{"formula": "NaTcO(AsO4)", "sg": "Pnma", "xc": "r²SCAN", "density [g/cm³]": 4.52, "energy above competing phases [meV/atom]": 51, "cohesive energy [eV/atom]": 4.67}
{"formula": "tetragonal FeTe (iron telluride)", "sg": "No. 119", "xc": "r²SCAN", "shear modulus [GPa]": 14, "Young's modulus [GPa]": 37}
{"formula": "hexagonal TaN (tantalum nitride)", "sg": "No. 194", "xc": "r²SCAN", "volume [Å³ per atom]": 10.7, "experimental value": "TaN (P6/mmm): volume 11.31 Å³/atom (diffraction)"}
{"formula": "trigonal NiIn4C2", "sg": "No. 147", "case": "spin polarisation off", "xc": "r²SCAN", "density [g/cm³]": 6.56, "cohesive energy [eV/atom]": 4.26, "states at Fermi level [per eV per atom]": 0.258}